Calculated properties

| compound | space group | case | experimental value | theory | remark | result |
|---|---|---|---|---|---|---|
| CrMn2S3 | C2/m | - | - | GGA-PBEsol | - | near-Fermi-level density of states (DOS, window half-width ≈ 0.4 eV) 0.554 states/eV per atom; degree of spin polarisation around E_F -27.10 %; largest on-site spin moment 2.889 Bohr magnetons |
| Zr4CN3 | Pmmm | - | - | GGA-PBEsol | - | near-Fermi-level density of states (DOS, window half-width ≈ 0.2 eV) 0.313 states/eV per atom |
| alpha-quartz silica | - | (0001)-plane biaxial strain: -1% | - | PET-OMat-S (machine-learned potential) | - | lowest optical phonon frequency at Γ (imaginary shown as negative) 122.6 1/cm |
| carbon | Fd-3m | under 6 GPa | C (Fd-3m) at ambient pressure: volume = 5.67 Å³/atom (diffraction) | GFN1-xTB (tight binding) | - | atomic volume 5.5 Å³ per atom |
| ZrTi2N3 | P-3m1 | -0.75% uniaxial deformation along [0001] | - | PET-OMAD-S (machine-learned potential) | - | strain-induced change in total energy 0.494 meV per atom; uniaxial normal stress (compression negative) -2.006 GPa |
| Hf2VTiN4 | Cmmm | - | - | PET-OMat-S (machine-learned potential) | without LO-TO splitting | highest-frequency Γ mode without LO–TO splitting 640 1/cm |
| CuGaC2O6 | R-3 | - | - | GGA-PBE | - | theoretical band-gap energy 0.64 eV |
| Hf2TiMoSi4 | Pm | (001)-plane biaxial strain: +2% | - | GGA-PBE | - | atomic volume 16.2 Å³ per atom |
| SnSeTe | - | ultrathin sheet | - | GGA-PBEsol | - | mean nearest-neighbour distance 2.856 Å; thickness d from the bottommost to the topmost atom 4.038 Å; lattice parameter a 3.663 Å; average nearest-neighbor distance at the 6-coordinate Sn site 2.934 Å |
| InGa2AlP4 | P-4m2 | +3% uniaxial strain along [001] | - | PET-OMat-S (machine-learned potential) | - | strain-induced change in total energy 5.078 meV per atom; uniaxial normal stress (compression negative) 2.523 GPa |
| Hf3NbO8 | I-42m | -1% uniaxial deformation along [001] | - | MACE-MPA-0 (machine-learned potential) | - | strain-induced change in total energy 1.029 meV per atom; uniaxial normal stress (compression negative) -3.023 GPa |
| Ba3HgCrO6 | C2/c | - | - | PBE+U | - | largest on-site spin moment 2.150 Bohr magnetons |